Computed values

| Crystal | Symmetry | measured | Method | Remark | Calculated band gap [eV] |
|---|---|---|---|---|---|
| Ta₂VFe₃ | P6₃/mmc | - | DFT-r2SCAN | - | 0.00 |
| lanthanum sulfide | C2/m | La2S3 (phase not stated): band gap = 2.77 eV | DFT-HSE06 | - | 2.93 |
| Cs₂Ag₂SrI₆ | C2/m | - | r²SCAN+rVV10 | - | 2.80 |
| Rb₂SiOSe₂ | C2/m | - | DFT-HSE06 | - | 3.81 |
| Zr11VO24 | P1 | - | DFT-HSE06 | - | 3.38 |
| VRuP₂ | Pmc2₁ | - | DFT-r2SCAN | - | 0.00 |
| lutetium carbodiimide | R-3c | - | DFT-HSE06 | - | 5.41 |
| MgWO4 | P2/c | band gap = 4.06 eV (wolframite, monoclinic) | DFT-HSE06 | - | 4.41 |
| Chevrel-phase MnMo₆Se₈ | R-3 | - | DFT-HSE06 | - | 0.00 |
| Chevrel-phase PuMo6Se8 | R-3 | - | DFT-HSE06 | - | 0.00 |
| CrNi₂ | Cmcm | - | DFT-r2SCAN | - | 0.00 |
| SmIr₂P₂ | P4/nmm | - | DFT-r2SCAN | 4f levels left out | 0.00 |